First-principles data

In experiments on unstrained PbTiO3 (P4mm), the volume is 12.68 Å³/atom (298 K, diffraction). DFT (PBE) gives tetragonal perovskite PbTiO3 (+0.5% biaxial strain in the (001) plane) (remark: doubtful: it relaxed to a cell whose proportions differ from the given one's by over 8%) a volume of 14.0 Å³ per atom.
PET-OMat-S (machine-learned potential) predicts that TiSiO4 (P-3m1, no. 164) has a volume of 20.6 Å³ per atom.
PET-OMAD-S (machine-learned potential) gives NbV4Si3 (I4/mcm, no. 140) a volume of 13.4 Å³ per atom.
DFT-LDA gives TiTaSi4 (Amm2) a volume of 14.0 Å³ per atom.
DFT-LDA predicts that InBP2 (R3m) (-1.2% biaxial strain in the (0001) plane) has a volume of 17.2 Å³ per atom.
DFT (PBEsol) gives BaSc2TiO6 (R32, no. 155) a volume of 13.1 Å³ per atom.
DFT (PBEsol) gives InAlO3 (R3c, no. 161) (-0.5% biaxial strain in the (11-20) plane) a volume of 10.1 Å³ per atom.
Measurements on NiSb (P63/mmc) find a volume of 17.22 Å³/atom (diffraction). PET-OMat-S (machine-learned potential) predicts that NiSb (Cmcm) has a volume of 17.5 Å³ per atom.
SevenNet-l3i5 (machine-learned potential) gives TaSbO5 (I4mm, no. 107) a volume of 18.9 Å³ per atom.
DFT (PBE) gives Ti3Mn (Cmmm, no. 65) a volume of 15.3 Å³ per atom.
r2SCAN meta-GGA gives CaTi2O5 (Cmcm, no. 63) a volume of 14.9 Å³ per atom.
DFT (PBE) predicts that BaCaZr2O6 (P4/mmm, no. 123) has a volume of 14.6 Å³ per atom.
DFT (PBEsol) gives LuScPCl (R3m, no. 160) a volume of 19.7 Å³ per atom.
DFT-LDA predicts that CuI2 (P4_2/nmc, no. 137) has a volume of 30.6 Å³ per atom.
r2SCAN meta-GGA predicts that Zn3SeTe2 (P3m1, no. 156) has a volume of 26.6 Å³ per atom.
MACE-MPA-0 (machine-learned potential) gives SnSiC2 (P3m1) a volume of 13.4 Å³ per atom.
DFT (PBEsol) predicts that TiCrRuN3 (P3m1, no. 156) (at 6 GPa) has a volume of 9.2 Å³ per atom.
SevenNet-l3i5 (machine-learned potential) predicts that Ru2Co3Ni3 (P-4m2, no. 115) has a volume of 11.4 Å³ per atom.
DFT (PBE) gives HfMoN2 (P-6m2, no. 187) a volume of 10.9 Å³ per atom.
PBE+D3(BJ) predicts that TiSSe (P3m1) has a volume of 19.3 Å³ per atom.
PBE+D3(BJ) predicts that W3HfSe6Te2 (P3m1) has a volume of 21.9 Å³ per atom.
DFT (PBE) gives PdNiGe2 (P21/m) (+0.5% biaxial strain in the (001) plane) a volume of 15.3 Å³ per atom.
DFT (PBEsol) predicts that HfTiVN3 (I4mm, no. 107) has a volume of 9.9 Å³ per atom.
MACE-MPA-0 (machine-learned potential) predicts that In2PSb (P3m1, no. 156) has a volume of 31.2 Å³ per atom.
PET-OMat-S (machine-learned potential) predicts that rock-salt CsBr (Fm-3m) has a volume of 50.6 Å³ per atom.
PBE+U predicts that AgTlCrO3 (Pnma) has a volume of 14.3 Å³ per atom.
PET-OMat-S+D3(BJ) (machine-learned potential) predicts that In3GaSe4 (Pm, no. 6) has a volume of 28.1 Å³ per atom.
When MgCo6Ge6 (P6/mmm) is measured, the volume is 13.27 Å³/atom (diffraction). PET-OMat-S (machine-learned potential) predicts that MgCo6Ge6 (P6/mmm) has a volume of 13.2 Å³ per atom.
DFT (PBEsol) predicts that ZrCo6Ge4Si2 (P-6m2, no. 187) has a volume of 12.5 Å³ per atom.
As measured, InN (P63mc) has a volume of 15.39 Å³/atom (diffraction). r2SCAN meta-GGA gives rock-salt InN (Fm-3m, no. 225) a volume of 12.6 Å³ per atom.
PET-OMAD-S (machine-learned potential) gives Sc5InN6 (C2/m, no. 12) (+0.8% biaxial strain in the (001) plane) a volume of 11.5 Å³ per atom.
When unstrained In2O3 (R-3c) is measured, the volume is 12.61 Å³/atom (diffraction). PET-OMat-S+D3(BJ) (machine-learned potential) gives corundum-type In2O3 (-1% biaxial strain in the (11-20) plane) a volume of 12.9 Å³ per atom.